With HSE06@PBE, we obtain for ZnSnO$_3$ (C2/m) a calculated band gap of 2.76 eV. Measurements on ZnSnO3 (R-3) find an optical gap of 3.7 eV (at an unstated temperature, by optical absorption).

Calculations on In$_5$GaPSbAs$_4$ (Cm) with PBE yield a calculated band gap of 0.00 eV.

With PBE, we obtain for a (010)-oriented surface of InSn (C2/m) (11.3 Å film) a mean distance to the nearest neighbour of 3.086 Å, a distance between the film's outermost nuclei of 8.586 Å and a shortest distance between two atoms of 3.060 Å.

With HSE06, we obtain for As substituting for Te (6-fold site) in a sheet of Sc2Te3 (8.33% As) a work function of 6.14 eV.

With PBE, we obtain for substitutional Nb on the Ta site in HfTa$_2$C$_3$ (C2/m) (1 in 10) a density of states within about 0.4 eV of the Fermi level of 0.280 states/eV per atom.

With HSEsol, we obtain for SrGeTeS$_6$ (P312) a calculated band gap of 0.68 eV.

Calculations on Na$_3$InCo$_2$O$_6$ (C2/m) with LDA yield a mean electron mass of 1.86 m_e.

Calculations on BaPbSr$_2$Hf$_4$O$_{12}$ (I4/mmm) with LDA yield a mean electron mass of 0.79 m_e.

With r2SCAN, we obtain for a (001) film of PtCu2Al2 (about 13 Å thick ({110} on the underlying tetragonal axes), with Ag for the outermost Cu) a work function of 3.64 eV.

With r2SCAN, we obtain for a neutral vacant Li site in Li$_2$MgMn$_3$O$_8$ (R$\bar{3}$m) (28-atom cell) a calculated widest gap near the Fermi level of 1.673 eV and a calculated gap between filled and empty levels of 0.000 eV.

With PBE+D3(BJ), we obtain for NaAg3F4 (Pm-3m) (remark: doubtful: it includes the strain energy of another functional's geometry) an energy of formation of -1.34 eV/atom.

Calculations on the (10-10) surface of InAl2 (P-3m1) (13.3 Å film) with PBE+D3(BJ) (remark: doubtful: it includes the strain energy of another functional's geometry) yield a surface energy of 0.57 J/m2.

Calculations on a (110)-oriented surface of TiSi (Fm$\bar{3}$m) (9.0 Å film) with PBE yield a surface energy of 1.92 J/m2.

Calculations on NaLiCl$_2$ (P4/mmm) with rev-vdW-DF2 (remark: doubtful: the cell and its end members may not have kept one structure) yield an energy of mixing from NaCl and LiCl in the Fm-3m structure of 37.92 meV/atom.

Calculations on GaAl$_3$B$_2$As$_6$ (Cm) with PET-OMat-S (machine-learned potential) yield a bulk modulus of 79 GPa.

Calculations on a (100)-oriented surface of cubic GeTe (Fm$\bar{3}$m) (18.0 Å film) with PBEsol yield a surface energy of 0.21 J/m2.

Calculations on a (311)-oriented surface of Nb (4.0 Å film) with PBEsol yield a work function of 3.97 eV. In the lab, it shows a work function of 4.29 eV ((311) face).

Calculations on Mg$_3$Zn$_5$S$_8$ (Pm) with HSE06 yield a calculated widest gap near the Fermi level of 3.615 eV and a calculated gap between filled and empty levels of 3.615 eV.

With r2SCAN, we obtain for the (100) surface of Hf3ZrTi2N6 (C2/m) (14.1 Å film) a mean distance to the nearest neighbour of 2.151 Å, a distance between the film's outermost nuclei of 12.50 Å and a shortest distance between two atoms of 2.069 Å.

Calculations on the (11-20) surface of HfWN2 (P-6m2) (7.3 Å film) with PET-OMAD-S (machine-learned potential) yield a surface energy of 2.43 J/m2.

With PBE, we obtain for substitutional Sb on the Pt site in LiPtF$_6$ (R$\bar{3}$) (1 in 4) (remark: doubtful) a density of states within about 0.4 eV of the Fermi level of 0.471 states/eV per atom.

Calculations on GeSi$_5$N$_8$ (Pm) with LDA yield a calculated widest gap near the Fermi level of 3.970 eV and a calculated gap between filled and empty levels of 3.970 eV.

Calculations on substitutional Mg on the Sc site in ScAlSb$_2$ (R3m) (1 in 7) with r2SCAN (remark: doubtful) yield a net spin moment of the cell of 0.302 μB and a largest spin moment on one atom of 0.017 μB.

With PBE, we obtain for Sr$_4$H$_4$Br$_3$Cl (I4mm) a density of 4.002 g/cm³, a mean distance to the nearest neighbour of 2.736 Å, a lattice constant a of 5.948 Å, a lattice constant c of 14.77 Å, a mean distance from Br to its 9 nearest neighbours of 3.287 Å and a mean distance from Cl to its 9 nearest neighbours of 3.226 Å.

With HSE06@PBE, we obtain for HgZn$_2$Se$_3$ (Imm2) a calculated band gap of 1.29 eV.

Calculations on Mg$_2$ZnHgSeTe$_3$ (Aem2) with PBEsol+D3(BJ) yield a mean electron mass of 0.10 m_e.

With PBEsol, we obtain for a (010)-oriented surface of HfTiN (Cmmm) (15.0 Å film) a work function of 3.63 eV.

With PBEsol, we obtain for a (100)-oriented surface of Fe$_4$Ni (C2/m) (11.5 Å film) a density of states within about 0.2 eV of the Fermi level of 1.126 states/eV per atom, a spin polarisation near the Fermi level of -41.15 % and a largest spin moment on one atom of 2.736 μB.

With r2SCAN, we obtain for the (11-20) surface of MgSnN2 (R3m) (10.1 Å film) an ionization energy of 5.08 eV.

Calculations on substitutional In in Pd (1 in 27) with PBE (remark: doubtful) yield a density of states within about 0.4 eV of the Fermi level of 1.426 states/eV per atom.

With r2SCAN, we obtain for the (100) surface of InGaS2 (Pmn21) (9.4 Å film) an electron affinity of 4.06 eV.

With r2SCAN, we obtain for the (010) surface of Ta2W2Mo (Fmm2) (6.8 Å film) (remark: doubtful: it includes the strain energy of another functional's geometry) a surface energy of 3.08 J/m2.